Simulation summary

* aluminium arsenide (AlAs): r2SCAN0 incompressibility 80 GPa [observed: bulk modulus 77 GPa (zincblende)]
* ZrIr (Pm-3m): RPBE μ_spin(Ir) 0.00 μB
* Ta2AlC MAX phase: r2SCAN+rVV10 (remark: the same as without the splitting, since it is a metal in r²SCAN+rVV10) NAC-corrected ω_max at Γ 673 cm-1
* NiCO3 (R-3c): HSEsol theoretical band gap 5.25 eV
* manganese distannide (MnSn2) (I4/mcm): AM05 formation energy per atom -0.04 eV atom⁻¹ [observed: formation enthalpy -27.4 kJ/mol, or -0.0947 eV/atom (tetragonal, 298 K)]
* PbFeO(BO3) (Pnma): RPBE μ_spin(Fe) 3.61 μB
* xenotime erbium(III) phosphate: r2SCAN0 (remark: 4f levels left out) theoretical minimum direct band gap 9.45 eV
* Ba2ZnWO6 (Fm-3m): HSE formation energy per atom -2.50 eV atom⁻¹
* Re3B (Cmcm): r²SCAN cell volume per atom 12.3 A^3/atom [observed: volume 12.21 Å³/atom (diffraction)]
* alpha-zinc orthosilicate: GGA-PBEsol a-axis lattice constant 13.959 Å, cell length c 9.280 Å [observed: a = 13.949, c = 9.288 Å (diffraction)]
* Ho-211 (BaHo2CuO5): HSEsol electronic dielectric constant 4.27
* CsSc(SeO3)2 (Pnma), on the r2SCAN structure: G0W0 from r2SCAN theoretical minimum direct band gap 7.20 eV [observed: optical gap 5.2 eV (298 K, UV-vis diffuse reflectance)]
* C14 Laves phase NbFe2 (P63/mmc): GGA-PBEsol magnetic moment per atom 0.14 μB/atom
* Cd4P2I3 (Pbca): vdW-DF2 cell volume per atom 32.9 A^3/atom [observed: volume 28.83 Å³/atom (diffraction)]
* ScNi (Pm-3m): GGA-PBE formation energy per atom -0.51 eV atom⁻¹ [observed: formation enthalpy -89.3 kJ/mol (give or take 0.024, by direct synthesis calorimetry)]
* inverse spinel diiron nickel tetraoxide (Imma): B3LYP (remark: the highest polar mode's) zone-center transverse-optic mode frequency ωTO 664 cm-1
* CeMoO4Cl (Pc): PBE0 cell volume per atom 15.9 A^3/atom [observed: volume 15.71 Å³/atom (297 K, diffraction)]
* kyawthuite (bismuth antimonate): DFT-LDA NAC-corrected ω_max at Γ 751 cm-1
* chalcopyrite AgAlS2 (I-42d): r2SCAN0 formation energy per atom -1.01 eV atom⁻¹
* dolomite calcium magnesium dicarbonate (R-3): optB88-vdW, Reuss's bound, as under hydrostatic pressure incompressibility 92 GPa [observed: bulk modulus 94.9 GPa (dolomite, isotropic polycrystal average)]
* zinc-blende BeSe (F-43m): revPBE formation energy per atom -0.76 eV atom⁻¹
* NbCo3 (P63mc): GGA-PBE μ_spin(Nb) 0.26 μB, μ_spin(Co) 1.43 μB
* marshite (cuprous iodide): r2SCAN+rVV10 electronic dielectric constant 5.77 [observed: electronic permittivity 5.5 (optical dielectric constant)]
* BaCu2GeS4 (P3121): BEEF-vdW theoretical minimum direct band gap 1.01 eV [observed: band gap 2.47 eV (powder)]